When tellurium incorporated on the phosphorus sublattice in Na₃AlP₂ (Ibam) (6.25% Te) is calculated with HSE06, the calculated largest gap near EF is 1.674 eV, the calculated HOMO-LUMO gap is 0.000 eV and the largest atomic spin magnetic moment is 0.017 μ_B. When a neutral Zr vacancy in a sheet of ZrS2 (36-atom cell) is calculated with PBEsol, the calculated largest gap near EF is 1.012 eV and the calculated HOMO-LUMO gap is 1.012 eV. When Sc₂AlN₃ (P2₁/m) is calculated with HSE06, the calculated largest gap near EF is 1.443 eV and the calculated HOMO-LUMO gap is 1.443 eV. We ran HSEsol on a neutral magnesium vacancy in MgAlInTiN₄ (P3m1) (32-atom cell) (remark: doubtful: the moment doesn't fit the electron count, so bands are partly filled on this k-mesh) and found that its calculated largest gap near EF is 0.483 eV, its calculated HOMO-LUMO gap is 0.000 eV, its total spin magnetic moment of the cell is 1.5 μ_B and its largest atomic spin magnetic moment is 0.343 μ_B. When P substituting for Se in MgSc2Se4 (I41/amd) (1 in 16) is calculated with revPBE, the calculated largest gap near EF is 0.939 eV and the calculated HOMO-LUMO gap is 0.000 eV. Experiment gives MgSc2Se4 (Fd-3m) an optical gap of 2.3 eV (a weak edge, below a stronger one near 2.8 eV, at 295 K, from a Tauc plot of absorption, on a powder). We ran LDA on LiCaP (P31m) and found that its calculated largest gap near EF is 1.264 eV and its calculated HOMO-LUMO gap is 1.264 eV. We ran HSE06 on wurtzite magnesium telluride (P6₃mc) and found that its calculated largest gap near EF is 3.181 eV and its calculated HOMO-LUMO gap is 3.181 eV. Measurements on it find a band gap of 3.49 eV (β, wurtzite, direct). When a neutral Sc vacancy in Ga2ScInO6 (R3) (40-atom cell) is calculated with PBEsol0, the calculated largest gap near EF is 2.808 eV, the calculated HOMO-LUMO gap is 1.413 eV, the total spin magnetic moment of the cell is 3 μ_B and the largest atomic spin magnetic moment is 0.635 μ_B. We ran HSE06@PBE on CdHgTe₂ (P1) and found that its calculated largest gap near EF is 0.773 eV and its calculated HOMO-LUMO gap is 0.773 eV. When Te substituting for Cl (site 3 of 3) in Na4AgCl5 (C2/m) (1 in 15) is calculated with r2SCAN, the calculated largest gap near EF is 2.321 eV and the calculated HOMO-LUMO gap is 0.289 eV. We ran PBE on CdHgZnS₃ (P3m1) and found that its calculated largest gap near EF is 0.458 eV and its calculated HOMO-LUMO gap is 0.458 eV. We ran HSE06@PBE on Al₂GeSiO₇ (Cm) and found that its calculated largest gap near EF is 5.704 eV and its calculated HOMO-LUMO gap is 5.704 eV. We ran GFN1-xTB (tight binding) on titanium(IV) oxide-II and found that its calculated largest gap near EF is 2.036 eV and its calculated HOMO-LUMO gap is 2.036 eV. As measured, TiO2 (Pbcn) has a band gap of 3.18 eV (powder, nanostructure, valence-loss EELS and UV-VIS diffuse reflectance). We ran SCAN on a neutral O interstitial in Sb2SeTe2 (P1) (30-atom cell) and found that its calculated largest gap near EF is 0.305 eV and its calculated HOMO-LUMO gap is 0.305 eV. Measurements on undoped Sb2SeTe2 (R-3m) find a band gap of 0.34 eV (296 K, optical transmission). When Janus SnSSe is calculated with TPSS, the calculated largest gap near EF is 0.853 eV and the calculated HOMO-LUMO gap is 0.853 eV. Measurements on SnSSe (alloy, P-3m1) find a band gap of 1.59 eV (nanostructure, diffuse reflectance). When an isolated sheet of Tl₂O (dithallium oxide) is calculated with HSE06@PBE, the calculated largest gap near EF is 1.474 eV and the calculated HOMO-LUMO gap is 1.474 eV.